First-principles data

According to r²SCAN, orthorhombic AgRb$_{2}$Sb [Cmcm] has a heat of formation of -0.49 eV atom⁻¹. According to LDA, monoclinic PtCu$_{4}$ [C2/m] has a heat of formation of -0.08 eV atom⁻¹. At the MACE-MPA-0 (machine-learned potential) level, trigonal BiIn$_{4}$ [P$\bar{3}$m1] shows a bulk modulus K of 32 GPa. At the PBEsol+SOC level, monoclinic RuLa$_{2}$LiO$_{6}$ [C2/m] (remark: not the ground state) shows a maximum atom-resolved spin moment of 1.876 Bohr magnetons and a maximum magnitude of the site-projected orbital moment of 0.024 Bohr magnetons. When RuLa2LiO6 (P21/c) is measured, the ordered moment is 2.2 μB (powder, for Ru, neutron diffraction). According to PET-OMAD-S (machine-learned potential), trigonal ordered Ga$_{0.5}$Al$_{0.5}$P [P3m1] (shear strain of +2.4% between the [1$\bar{1}$00] and [0001] directions) has a directionally averaged lattice thermal conductivity κ$_{L}$ at room temperature of 42.08 W/m·K, a lattice contribution to the thermal conductivity normal to the c axis at room temperature of 45.60 W/m·K, a lattice thermal conductivity κ$_{L}$ along c at room temperature of 35.06 W/m·K and a lattice thermal conductivity (κ$_{xx}$ + κ$_{yy}$ + κ$_{zz}$)/3 at room temperature with one isotope per element of 43.02 W/m·K. At the TASK level, orthorhombic ordered Mg$_{0.25}$Zn$_{0.75}$O [Cmmm] (-0.8% uniaxial deformation along [100]) shows a computed smallest direct gap of 2.939 eV. Experimentally, Mg0.25Zn0.75O (alloy, wurtzite, P63mc) has a band gap of 3.8 eV (film, 300 K, optical absorption). According to r²SCAN, Hf3Bi2 [R-3m] has a density of states within about 0.2 eV of the Fermi energy of 0.565 states/eV per atom. According to PBEsol, orthorhombic AuFrS [Cmcm] (remark: without LO-TO splitting) has a highest optical phonon frequency at Γ of 351 1/cm. According to PET-OMAD-S (machine-learned potential), gray antimony (Sb) (biaxially strained by +3% in the (10$\bar{1}$0) plane) has a total energy per atom referenced to zero strain of 10.38 meV/atom and a ⟨σ$_{∥}$⟩ (tension positive) of 1.668 GPa. At the MS-PBEl level, W2Mo2Si7Ge [I4mm] shows an average volume per atom of 13.6 Å^3/atom. According to HISS, cubic Co$_{2}$LiSi [Fm$\bar{3}$m] has an average volume per atom of 9.6 Å^3/atom. At the r²SCAN level, orthorhombic ZnHgCdS$_{3}$ [Imm2] shows an average volume per atom of 23.5 Å^3/atom. At the PBEsol level, tetragonal MgNa$_{2}$SiS$_{4}$ [I$\bar{4}$2m] shows a heat of formation of -1.12 eV atom⁻¹. According to PBEsol, TiRu4Zn2Ge [P4/mmm] (remark: without LO-TO splitting) has a highest optical phonon frequency at Γ of 269 1/cm. According to PBEsol, ScRh2Cu [P4/mmm] has a density of states within about 0.2 eV of the Fermi energy of 1.210 states/eV per atom, an average electron speed at the Fermi level of 2.861 10⁵ m/s, a G$_{H}$ of 71.50 GPa, a polycrystalline Young's modulus (Hill) of 189.6 GPa, a second-order elastic constant C$_{11}$ of 251.1 GPa and a second-order elastic constant C$_{12}$ of 143.6 GPa. At the HSE06 level, Ta2O5 [Pmmn] (at 20 GPa) shows a computed smallest direct gap of 4.301 eV. Experimentally, Ta2O5 (Amm2) at ambient pressure has a band gap of 4.0 eV (powder, diffuse reflectance). According to r2SCAN+D3(BJ)-ATM, trigonal Sc$_{6}$O [P$\bar{3}$1m] (-3% uniaxial deformation along [0001]) has a density of states within about 0.2 eV of the Fermi energy of 1.347 states/eV per atom, a total energy per atom referenced to zero strain of 6.855 meV/atom and an axial stress under uniaxial loading (tensile positive) of -3.703 GPa. According to r²SCAN, tetragonal PbSi$_{4}$C$_{5}$ [I$\bar{4}$m2] (remark: without LO-TO splitting) has a highest optical phonon frequency at Γ of 873 1/cm. According to HSE06, trigonal Bi$_{2}$Cu$_{2}$LaBa [P$\bar{3}$m1] (remark: without LO-TO splitting) has a highest optical phonon frequency at Γ of 160 1/cm. According to r²SCAN, tetragonal Ga$_{2}$CuRu [P4/mmm] (with the lattice vectors of RuIrGa$_{2}$) has an average nearest-neighbor distance of 2.607 angstrom and a ⟨d⟩ from the Cu site to its 8 NNs of 2.607 angstrom. At the HSE06 level, monoclinic ZnAg$_{2}$SiSTe$_{3}$ [Cm] shows a computed VBM–CBM gap of 0.97 eV. According to HISS, triclinic AgTiF$_{6}$ [P$\bar{1}$] (biaxially strained by +1% in the (001) plane) has a computed VBM–CBM gap of 3.88 eV. At the PBEsol level, tetragonal AgCsS [P4/nmm] shows an effective mass of electrons of 0.22 m0. According to PBEsol, trigonal Sr$_{2}$CN$_{2}$F$_{2}$ [P$\bar{3}$m1] (+0.5% uniaxial deformation along [1$\bar{1}$00]) has a computed VBM–CBM gap of 3.76 eV. According to PBEsol, monoclinic ordered Al$_{0.5}$Ga$_{0.5}$SbO$_{4}$ [P2] (biaxially strained by +1% in the (001) plane) has an average volume per atom of 10.5 Å^3/atom. At the Tersoff (force field) level, orthorhombic Si$_{7}$C [Pmm2] (+2.4% uniaxial deformation along [010]) shows a total energy per atom referenced to zero strain of 5.036 meV/atom and an axial stress under uniaxial loading (tensile positive) of 3.982 GPa. According to LDA, antifluorite Mg$_{2}$Si (pressurized to 1.5 GPa) (remark: without LO-TO splitting) has a highest optical phonon frequency at Γ of 301 1/cm. Experiment gives Mg2Si (Fm-3m) at ambient pressure a highest zone-centre phonon of 267 cm⁻¹ (at 300 K). According to r2SCAN+rVV10, cubic TaFeF$_{6}$ [Fm$\bar{3}$m] (+2% uniaxial deformation along [001]) has a density of states within about 0.2 eV of the Fermi energy of 0.626 states/eV per atom, a degree of spin polarisation around E$_{F}$ of -100 %, a maximum atom-resolved spin moment of 3.416 Bohr magnetons, a total energy per atom referenced to zero strain of -2.000 meV/atom and an axial stress under uniaxial loading (tensile positive) of 1.988 GPa. According to vdW-DF3-opt2, monoclinic Zr$_{3}$C [C2/m] has a density of states within about 0.4 eV of the Fermi energy of 0.878 states/eV per atom. According to PET-OMAD-S (machine-learned potential), InGa3P2As2 [P3m1] (at 1 GPa) has an average volume per atom of 22.4 Å^3/atom. According to SevenNet-l3i5 (machine-learned potential), full-Heusler InCo$_{2}$Fe has a heat of formation of 0.02 eV atom⁻¹. At the PBEsol level, cubic Sc$_{4}$PSe$_{3}$ [Pm$\bar{3}$m] (remark: doubtful) shows a density of states within about 0.2 eV of the Fermi energy of 0.469 states/eV per atom.